Calculated properties

diamond-cubic germanium in No. 227
functional: PBEsol
mean atomic volume: 23 Å³/atom
observed: volume = 22.64 Å³/atom (298 K, diffraction)

monoclinic In5GaP3As3 in No. 8
functional: PET-OMAD-S (machine-learned potential)
E_form: -0.2 eV atom⁻¹

rhombohedral BaPbS2 (barium lead sulfide) in No. 166
functional: r2SCANh
theoretical widest DOS gap near the Fermi level E_F: 2.655 eV
theoretical highest occupied to lowest unoccupied eigenvalue gap: 2.655 eV

B20 PtAl in P213, neutral Al-on-Pt antisite, 32-atom cell
functional: r2SCAN
average outward breathing displacement of the defect's nearest neighbours: 0.124 Å
maximum atomic displacement in the host lattice: 0.144 Å

anti-Ruddlesden–Popper Ca4As2O in I4/mmm, (100) surface, 4.5 Å film
functional: PBEsol
electron affinity (EA): 2.2 eV

ZrSb (zirconium antimonide), film with its surfaces parallel to the (001) planes, thickness ~8 Å, Ga replacing the outermost Sb atoms
functional: PBEsol
work function φ: 3.7 eV

monoclinic Ba5SrO6 (barium strontium oxide) in No. 12, point defect K_Ba (site 1 of 3), 1/10 substitution
functional: PBE
remark: doubtful: the moment doesn't fit the electron count, so bands are partly filled on this k-mesh
M_tot per cell: 0.693 μ_B
highest spin moment of any atom: 0.103 μ_B

KInSn in F-43m
functional: PBE
density of states within about 0.4 eV of the Fermi energy: 0.171 states/eV per atom

rhombohedral VWCN in No. 160, (11-20) facet, thickness t = 6.0 Å
functional: r2SCAN+rVV10
density of states within about 0.2 eV of the Fermi energy: 0.445 states/eV per atom

orthorhombic TiRuO4 (titanium ruthenium oxide) in No. 65, (010) facet, thickness t = 6.6 Å
functional: r2SCAN
nearest-neighbor distance averaged over all atoms: 1.877 Å
film thickness t from the outermost nuclear positions: 6.002 Å
min. internuclear distance: 1.808 Å

trigonal GaAlP2 (gallium aluminum phosphide) in No. 156, (11-20) facet, thickness t = 7.8 Å
functional: PW91
electron affinity (EA): 3.7 eV

orthorhombic Ni3Ag3Al2 intermetallic in No. 25, point defect Cd_Al (site 1 of 2), doped with 25% cadmium
functional: PW91
density of states within about 0.4 eV of the Fermi energy: 0.612 states/eV per atom

tetragonal manganese thiochromite (MnCr2S4) in No. 141, point defect Fe_Mn, 1/4 substitution
functional: LDA
remark: doubtful: the moment doesn't fit the electron count, so bands are partly filled on this k-mesh
M_tot per cell: 31.28 μ_B
highest spin moment of any atom: 3.542 μ_B

Nb in Im-3m, (111) surface, 7.5 Å film
functional: r2SCAN
remark: doubtful: it includes the strain energy of another functional's geometry
surface formation energy: 2.5 J/m2
observed: Nb (Im-3m): mean surface energy = 2.1 J/m² (high temperature, printed temperature unit doubtful)

rhombohedral In2PSb in No. 160, point defect Si_P, doped with 25% silicon
functional: PBE
density of states within about 0.4 eV of the Fermi energy: 0.200 states/eV per atom

Sb2S3 in Pnma, sheet, 3 layers
functional: LDA
electron affinity (EA): 4.5 eV

rhombohedral SnSb2Te4 in No. 166, two-dimensional crystal, 1-layer
functional: rev-vdW-DF2
ionization energy: 5.1 eV

tantalum metal (Ta), film with its surfaces parallel to the (111) planes, thickness ~10 Å, Fe replacing the outermost Ta atoms
functional: PBEsol
work function φ: 4.3 eV

monoclinic ScInSi2O7 in No. 5, point defect Sn_In, 1/4 substitution
functional: SevenNet-l3i5 (machine-learned potential)
ΔE_sub: 1.1 eV

rhombohedral Hf5CN4 in No. 166, neutral point defect V_Hf (site 3 of 3), supercell of 30 atoms
functional: PW91
density of states within about 0.4 eV of the Fermi energy: 0.232 states/eV per atom

trigonal Tl2Ga2SSe3 in No. 156, point defect P_Se (site 2 of 3), doped with 8.33% phosphorus
functional: vdW-DF-C09
remark: doubtful: the moment doesn't fit the electron count, so bands are partly filled on this k-mesh
M_tot per cell: 0.526 μ_B
highest spin moment of any atom: 0.057 μ_B

triclinic ScGaAl6N8 (scandium gallium aluminum nitride) in No. 1
functional: LDA
mean atomic volume: 11 Å³/atom

tetragonal LiLaAg2 intermetallic in No. 123
functional: LAK
density of states within about 0.4 eV of the Fermi energy: 0.580 states/eV per atom

cubic ScTaFe2 intermetallic in No. 225, point defect Al_Fe, 1/16 substitution
functional: PBEsol
ΔE_sub: 0.6 eV

Zr2Ag in I4/mmm, (001) surface, 17.9 Å film
functional: PBE
work function φ: 3.8 eV

monoclinic GaAlAs2 (gallium aluminum arsenide) in No. 8, neutral point defect V_As (site 6 of 6), 36-atom supercell, elemental reference states
functional: PET-OMat-S+D3(BJ) (machine-learned potential)
ΔE_f: 3.1 eV

trigonal ZrSnSSe3 in No. 156, point defect P_S, 1/4 substitution
functional: LAK
remark: doubtful: it includes the strain energy of another functional's geometry
ΔE_sub: 3.0 eV

TaW2MoSe8 in Pmm2
functional: PBE+D3(BJ)
cell parameter a: 3.318 Å
b: 12.66 Å
lattice parameter c: 5.752 Å

tetragonal indium monobismuthide (InBi) in No. 129
functional: PBEsol
density of states within about 0.2 eV of the Fermi energy: 0.293 states/eV per atom
avg. Fermi velocity v_F: 6.451 10⁵ m/s

tetragonal ScMo2Ga4 intermetallic in No. 139, (101) facet, thickness t = 8.2 Å
functional: PBEsol
surface formation energy: 1.6 J/m2

trigonal Hf2CN in No. 164, (10-10) facet, thickness t = 5.5 Å
functional: SevenNet-0 (machine-learned potential)
surface formation energy: 2.0 J/m2

MnTi2SnO6 in R3
functional: PBEsol
cell parameter a: 5.349 Å
lattice parameter c: 13.70 Å